Calculated properties

Q: What does DFT-PBEsol give for monoclinic ordered In₀.₂₅Ga₀.₇₅P (#8)?
A: The cell volume per atom is 21.3 Å^3/atom.

Task: estimate the PET-OMat-S (machine-learned potential) result for FeSb2 (Pnnm).
Answer: cell volume per atom 20.4 Å^3/atom
In experiments on FeSb2 (Pnnm), the volume is 20.32 Å³/atom (diffraction).